| Formula | Space group | System | Theory | Remark | Result | experimental value |
|---|---|---|---|---|---|---|
| W3Ta intermetallic | P4/mmm, No. 123 | - | PET-OMAD-S (machine-learned potential) | - | formation energy from the elements -0.1 eV atom⁻¹ | - |
| Ta3NbRu4 intermetallic | Imm2, No. 44 | - | RPA@r2SCAN | - | formation energy from the elements -0.3 eV atom⁻¹ | - |
| SrCaRh2Zn intermetallic | Imm2, No. 44 | - | HSE | without LO-TO splitting | maximum zone-center phonon frequency (no LO-TO splitting) 216 1/cm | - |
| rubidium copper oxide (RbCuO2) | Cmcm, No. 63 | - | r²SCAN | - | theoretical E_gap 1.3 eV | - |
| Mn3FeNi2 | P4/mmm | -3% biaxial strain in the (110) plane | SevenNet-l3i5 (machine-learned potential) | doubtful: it relaxed to a cell whose proportions differ from the given one's by over 8% | E_strain 28.73 meV per atom; average in-plane normal stress (+ tensile, − compressive) -13.54 GPa | - |
| BaSr2In intermetallic | I4/mmm, No. 139 | - | optB86b-vdW | doubtful: it includes the strain energy of another functional's geometry | formation energy from the elements -0.2 eV atom⁻¹ | - |
| indium tin telluride (In2SnTe) | I-42d, No. 122 | - | r²SCAN | doubtful: the gap is so narrow that the bands may be crossed or inverted | theoretical E_gap 0.0 eV | - |
| tantalum niobium silicide (Ta2NbSi6) | C222, No. 21 | - | GGA-PBEsol | - | average DOS within approximately ±0.2 eV of the Fermi level 0.347 states/eV per atom; Hill shear modulus 149.6 GPa; aggregate Young's modulus Y (VRH) 357.1 GPa; Poisson's ratio (Voigt–Reuss–Hill average) 0.194; longitudinal sound velocity vl (polycrystalline) 7.003 km/s; polycrystalline transverse sound velocity 4.317 km/s | - |
| BaHfSe3 | P-1 | - | HSE | - | length of lattice vector a 6.537 Å; lattice parameter b 7.239 Å; cell length c 7.245 Å; mass density 6.269 g/cm^3; average nearest-neighbor distance 2.792 Å | - |
| Ta3Tl | P4/mmm | - | r²SCAN | - | lowest q = 0 optical phonon frequency ν_opt (minus sign if imaginary) 106.6 1/cm | - |
| zinc scandium sulfide (ZnScS2) | R-3m, No. 166 | - | GGA-PBEsol | without LO-TO splitting | maximum zone-center phonon frequency (no LO-TO splitting) 311 1/cm | - |
| Na2CuAs | Cmcm | +2% uniaxial strain along [001] | DFT-LDA | without LO-TO splitting | maximum zone-center phonon frequency (no LO-TO splitting) 310 1/cm | - |
| BrPbTeTl | R3m, No. 160 | - | r²SCAN | - | mass density 7.040 g/cm^3; average nearest-neighbor distance 3.251 Å; length of lattice vector a 4.566 Å; cell length c 24.27 Å; average distance from the Br site to its 6 nearest neighbors 3.365 Å | - |
| potassium silver thorium sulfide (K2Ag2ThS4) | C2/m, No. 12 | uniaxial strain ε = -1.6% along [100] | SevenNet-0 (machine-learned potential) | - | atomic volume 26 Å³ per atom | - |
| 1T-tin diselenide | - | sheared by +2.25% between the [11-20] and [0001] axes | r2SCAN+D3(BJ) | - | theoretical E_gap 0.9 eV | unstrained SnSe2 (P-3m1): band gap 1.0 eV |
| strontium magnesium bismuth antimonide (SrMg2BiSb) | Cmcm, No. 63 | - | PET-OMAD-S (machine-learned potential) | - | frequency of the highest optical mode at Γ in the computed cell 290.4 1/cm | - |
| strontium palladium germanide (Sr2Pd3Ge) | R-3m, No. 166 | - | optB88-vdW | - | atomic volume 21 Å³ per atom | - |
| Mg2LaNbO6 | I4/m | - | WC | - | theoretical smallest direct gap 1.608 eV | - |
| CoNiCu intermetallic | P4mm, No. 99 | - | DFT-LDA | - | total magnetic moment per atom 0.7 μ_B/atom | - |
| calcium metavanadate | C2/m, No. 12 | uniaxial strain ε = -0.5% along [001] | r²SCAN | - | static dielectric constant 11 | unstrained CaV2O6 (C2/m): static permittivity 10.2 (powder, microwave dielectric measurement) |
| Ir2ZnGa intermetallic | I4/mmm, No. 139 | - | SevenNet-l3i5 (machine-learned potential) | - | atomic volume 14 Å³ per atom | - |
| wurtzite indium arsenide | - | uniaxial strain ε = -1.6% along [0001] | vdW-DF2 | without LO-TO splitting | maximum zone-center phonon frequency (no LO-TO splitting) 185 1/cm | InAs (P63mc): highest zone-centre phonon 217.2 cm⁻¹ (nanostructure, 78 K, Raman scattering) |
| Hg2I4BrCl | P1 | - | r²SCAN | - | average electron effective mass 0.79 m_0 | - |
| TiTa2Nb2 | C2/m | - | GGA-PBEsol | - | atomic volume 17 Å³ per atom | - |